PET-OMat-S (machine-learned potential) predicts that a Co₂Cu₂Al(001) slab [I4/mmm] (slab thickness = 14.2 Å) has an E_surf of 1.6 J m-2. BLYP+D3 predicts that a neutral vacant Sn site (site 1 of 2) in MgCd₃Sn₂O₆ [Pm] (24-atom supercell, referenced to the pure elements) (remark: doubtful: it includes the strain energy of another functional's geometry) has a ΔE_f of 3.9 eV. SOGGA gives Sb substituting for Ti (site 3 of 3) in Ti5Al2C3 [R-3m] (1 in 20) a density of states within about 0.4 eV of the Fermi energy of 0.368 states/eV per atom. DFT (PBEsol) gives fluorite-type DyH₂ an average volume per atom of 12 Å³ per atom. Experimentally, it has a volume of 11.72 Å³/atom (diffraction). DFT (PBEsol) predicts that neutral N in an interstitial position in Sc₃AgIn₂ [P4/mmm] (24-atom supercell, referenced to the pure elements) has a ΔE_f of -2.0 eV. r2SCAN meta-GGA gives a neutral vacant Ge site in CaCu₂GaGe [Imm2] (25-atom supercell, referenced to the pure elements) a ΔE_f of 1.6 eV. DFT (PBEsol) predicts that Pd-site Ag in Mg₅PdZn₂ [Fmmm] (1/8 substitution) has a density of states within about 0.4 eV of the Fermi energy of 0.323 states/eV per atom. r2SCAN meta-GGA gives S-site Te in Zr₂S [P-3m1] (1/9 substitution) a ΔE_sub of 3.2 eV.